GW (G₀W₀@PBEsol) run on ZrSiC2 [R3m], +3% biaxial strain in the (0001) plane finished: calculated minimum direct band gap = 1.578 eV
r2SCAN run on L12 AuCu3 finished: V/N = 13.0 Å3/atom; vs measured: volume 13.08 Å³/atom (diffraction)